DFT results

Experiment gives W0.75Mo0.25S2 (alloy, P63/mmc) an optical gap of 1.9 eV (1 layer, reflectance contrast at room temperature). We ran GFN1-xTB (tight binding) on orthorhombic ordered W0.75Mo0.25S2 [Imm2] (biaxial ε_∥ = -2%, (010) plane) and found that its calculated smallest direct gap is 1.758 eV.